DFT results

Pd3Zn intermetallic in I4/mmm, tetragonal / PET-OMAD-S (machine-learned potential) / average volume per atom 14.2 Å³/atom
MgCd2S3 (magnesium cadmium sulfide) in P3m1, trigonal, (0001) biaxial strain, ε = -3% / r2SCAN meta-GGA / average volume per atom 23.7 Å³/atom
Y2RuNiZn intermetallic in Imm2, orthorhombic / HSE06 hybrid DFT / average volume per atom 19.1 Å³/atom
ZrS2Br2 in C2/m, monoclinic, (001) biaxial strain, ε = +2% / rVV10 / average volume per atom 27.4 Å³/atom
Ga2InN2As in Imm2, orthorhombic, (001) biaxial strain, ε = -0.75% / HSE06 hybrid DFT / average volume per atom 15.8 Å³/atom
Al3BP3As in Pmm2 / r2SCAN meta-GGA / average volume per atom 18.6 Å³/atom
Be4Li2NaKSb4 in C2/m, monoclinic / DFT (PBEsol) / average volume per atom 20.5 Å³/atom
Mg5CdS4Te2 in P3m1, trigonal / DFT (PBEsol) / average volume per atom 26.1 Å³/atom
Ta3ZrSi4Te4 in I4mm, tetragonal, (001) biaxial strain, ε = +1.2% / r²SCAN+D3(BJ)-ATM+SOC / average volume per atom 21.8 Å³/atom
Zr3Ge in Pm-3m / DFT (PBEsol) / average volume per atom 19.7 Å³/atom
Cd2SSe in I-42d, tetragonal / PET-OMat-S (machine-learned potential) / average volume per atom 28.0 Å³/atom
Pd2Ag2Al intermetallic in I4/mmm, tetragonal / DFT (PBEsol) / average volume per atom 15.1 Å³/atom
wurtzite cadmium monosulfide, -1% [0001] uniaxial strain / DFT (PBEsol) / average volume per atom 24.6 Å³/atom [experiment: unstrained CdS (P63mc): volume = 25.12 Å³/atom (diffraction)]
TaWTi2C4 in P3m1 / r2SCAN meta-GGA / average volume per atom 10.8 Å³/atom
GeS in Cmcm / r²SCAN+rVV10 / average volume per atom 23.9 Å³/atom [experiment: GeS (Pnma): volume = 20.48 Å³/atom (diffraction)]
Mg2Zr2Li intermetallic in I4/mmm, tetragonal / HSE12 (remark: doubtful: it relaxed to a cell whose proportions differ from the given one's by over 8%) / average volume per atom 20.8 Å³/atom
CuPt-ordered InAlP2 in R3m / PET-OMat-S (machine-learned potential) / average volume per atom 23.5 Å³/atom
Ga4B2As3Sb3 in P3m1, trigonal, (0001) biaxial strain, ε = +0.5% / MACE-MPA-0 (machine-learned potential) / average volume per atom 23.2 Å³/atom
ZrCoNiSi2 in I-4m2 / HISS / average volume per atom 13.6 Å³/atom
SiGe in P4322, tetragonal, +2.4% [001] uniaxial strain / DFT (PBEsol) / average volume per atom 21.5 Å³/atom
RbC (rubidium carbide) in P-62m, hexagonal / PET-MAD-S 1.6 (machine-learned potential) / average volume per atom 27.5 Å³/atom
SrTi2Ir3 intermetallic in P4/mmm, tetragonal / vdW-DF3-opt2 / average volume per atom 17.2 Å³/atom
Pd2Au3In3 intermetallic in P-62m, hexagonal / DFT (PBEsol) / average volume per atom 18.0 Å³/atom
scandium digermanide in Cmcm, orthorhombic / DFT-LDA / average volume per atom 17.2 Å³/atom
ScAu5Si (scandium gold silicide) in P4/mmm, tetragonal / SOGGA / average volume per atom 17.4 Å³/atom
Mg2AgGaTe4 (magnesium silver gallium telluride) in I-42m, tetragonal, +1.5% [001] uniaxial strain / TM / average volume per atom 31.6 Å³/atom
ZrZnSi (zirconium zinc silicide) in P-6m2, hexagonal / PET-OMAD-S (machine-learned potential) / average volume per atom 16.2 Å³/atom
Ta3NbMo2 in P4/mmm / SCAN / average volume per atom 16.8 Å³/atom
wolframite-type zinc tungsten oxide, -2.4% [001] uniaxial strain / DFT-LDA / average volume per atom 10.5 Å³/atom [experiment: unstrained ZnWO4 (P2/c): volume = 11.03 Å³/atom (diffraction)]
CsCoSe2 (cesium cobalt selenide) in C2/m, monoclinic / DFT-LDA / average volume per atom 22.4 Å³/atom
VWPt2 intermetallic in Cmmm, orthorhombic / DFT-LDA / average volume per atom 14.2 Å³/atom
CuAg intermetallic in P-6m2, hexagonal / r2SCAN meta-GGA / average volume per atom 14.6 Å³/atom